First-principles data

1. tungstenite (tungsten disulfide) in P6_3/mmc, No. 194, under an applied pressure of 1.5 GPa: vdW-DF-C09 cell volume per atom 17 A^3/atom; vs experimental value: WS2 (P63/mmc) at ambient pressure: volume = 17.68 Å³/atom (diffraction)
2. NbMo2Cu in P4/mmm: SOGGA cell volume per atom 15 A^3/atom
3. Na2SnGeBr6 in R3: r2SCAN (remark: doubtful: this method may have relaxed the cell to another structure than the given one) cell volume per atom 34 A^3/atom
4. intermetallic Pt4Pd3In in I4/mmm, No. 139: HSE06 cell volume per atom 15 A^3/atom
5. ordered SrHf0.5Zr0.5O3 in Pm, No. 6: PBEsol cell volume per atom 18 A^3/atom
6. intermetallic LiZn2GaAl in F222, No. 22: PBEsol cell volume per atom 17 A^3/atom
7. AuAl4Si in P4/mmm: HSE06 cell volume per atom 18 A^3/atom
8. ordered Mg0.25Cd0.75O in P-43m, No. 215, -1.5% uniaxial strain parallel to [110]: PBEsol cell volume per atom 15 A^3/atom
9. Mg4SnGeO8 in F-43m: rigid-ion Morse (force field) cell volume per atom 11 A^3/atom
10. intermetallic Mg3Rh2Au in Cmmm, No. 65: r2SCAN cell volume per atom 15 A^3/atom
11. MnP-type vanadium monosulfide, under biaxial strain of -0.5% in the (001) plane: PBEsol cell volume per atom 13 A^3/atom; vs experimental value: unstrained VS (Pnma): volume = 14.11 Å³/atom (diffraction)
12. intermetallic WAu5 in Cmmm, No. 65: r²SCAN+SOC cell volume per atom 17 A^3/atom
13. SrCo2Ga2 in I4/mmm: PBEsol cell volume per atom 17 A^3/atom
14. ordered Cs0.5K0.5AgTe in P-3m1, No. 164: LDA cell volume per atom 31 A^3/atom
15. Sb3AlNAs3 in Cm, -1.5% biaxial strain in the (001) plane: PBEsol cell volume per atom 24 A^3/atom
16. FeRh3Al2 in P4/mmm, +3% uniaxial strain along [100]: SevenNet-l3i5 (machine-learned potential) cell volume per atom 13 A^3/atom
17. Ge2SnS2Te in P3m1: rev-vdW-DF2 cell volume per atom 25 A^3/atom
18. IGZO in R3m, No. 160: LDA cell volume per atom 11 A^3/atom
19. yttrium nickel phosphide YNi6P4 in P-6m2, No. 187: r2SCAN cell volume per atom 12 A^3/atom
20. palladium platinum chloride PdPtCl6 in R-3, No. 148: HSE06 cell volume per atom 22 A^3/atom
21. ordered Ba0.5Sr0.5Nb2O6 in P2/m, No. 10: MACE-MPA-0 (machine-learned potential) cell volume per atom 14 A^3/atom
22. ZnBa2AsP in Ima2, No. 46: PET-MAD-S 1.6+D3(BJ) (machine-learned potential) cell volume per atom 29 A^3/atom
23. Ag4AuSn in C2: r²SCAN+SOC cell volume per atom 18 A^3/atom
24. intermetallic Mo2VRh in P4/mmm, No. 123: rSCAN cell volume per atom 15 A^3/atom